r²SCANh run on CdZnSSe in R3m finished: computed direct gap Eg,dir = 1.851 eV [observed: Cd0.5Zn0.5S0.5Se0.5 (wurtzite, P63mc): band gap 2.45 eV (film, 300 K, optical transmission)]
LDA+U run on Fr5CuO2Te in P4/mmm, #123 finished: V/N = 36.3 Å³/atom